Compound, Space group, System, Theory, Volume per atom [Å^3/atom], measured
intermetallic CaTi2Ir3, "P4/mmm, No. 123", -, r2SCAN, 16.5, -
SrIn2H2 (strontium indium hydride), "P-3m1, No. 164", -, HSE06, 19.7, -
RbI2 (rubidium iodide), "I4/mmm, No. 139", -, r2SCAN, 50.6, -
intermetallic BaPtZn, "Cmcm, No. 63", -, PET-MAD-S 1.6 (machine-learned potential), 25.8, -
YNi2Ga2C (yttrium nickel gallium carbide), "P4/mmm, No. 123", -, r2SCAN, 13.7, -
intermetallic Sc9NiPd2, "Immm, No. 71", -, r2SCAN, 20.8, -
Ti2Pt2Ni2InAl, P-4m2, at 9 GPa, r2SCAN, 14.0, -
Cd3ZnSe2Te2, P3m1, -, PBEsol, 29.5, -
LaAuO2, R-3m, +1% biaxial strain in the (0001) plane, BLYP, 21.1, -
alpha-Mg, -, "ε_[11-20] = -3.6%, uniaxial", r2SCAN, 22.2, unstrained Mg (P63/mmc): volume = 23.24 Å³/atom (diffraction)
intermetallic ZrPd2, "Fddd, No. 70", -, BEEF-vdW, 17.6, -
corundum-type In2O3, R-3c, +1.5% biaxial strain in the (11-20) plane, r2SCAN+D3(BJ)+SOC, 12.8, unstrained In2O3 (R-3c): volume = 12.61 Å³/atom (diffraction)
intermetallic Cd3Pt4Ag, "I4/mmm, No. 139", -, PBEsol, 16.4, -
AlPTeSe3, "P1, No. 1", -, MACE-MPA-0+D3(BJ) (machine-learned potential), 27.3, -
MgCdZnO3 (magnesium cadmium zinc oxide), "P3m1, No. 156", "ε_[1-100] = -1.5%, uniaxial", MACE-MPA-0 (machine-learned potential), 13.7, -
ZnC4H4S4, C2, -, PBEsol, 16.3, -
PbGe2S2Se, "Cmc21, No. 36", -, PBEsol, 24.3, -
ScTl2InCl6 (scandium thallium indium chloride), "R3, No. 146", -, HSE06, 32.9, -
PdAu2Zn2, R-3m, -0.5% biaxial strain in the (0001) plane, MACE-MPA-0 (machine-learned potential), 16.0, -
CsLi2RhCl6 (cesium lithium rhodium chloride), "R-3, No. 148", -, PBEsol, 26.5, -
Ti2Ag2Cu2InAl, "P-4m2, No. 115", -, PBEsol, 15.4, -
NbCd3, Pm-3m, -, HSE06, 19.6, volume = 18.72 Å³/atom (diffraction)
hexagonal Ga2S3, -, under biaxial strain of -1% in the (11-20) plane, PBEsol, 21.0, "unstrained Ga2S3 (Cc): volume = 21.34 Å³/atom (294 K, diffraction)"
hexagonal Li3P, P63/mmc, at 6 GPa, MACE-MPA-0 (machine-learned potential), 13.0, "Li3P (P63/mmc) at ambient pressure: volume = 14.63 Å³/atom (167 K, diffraction)"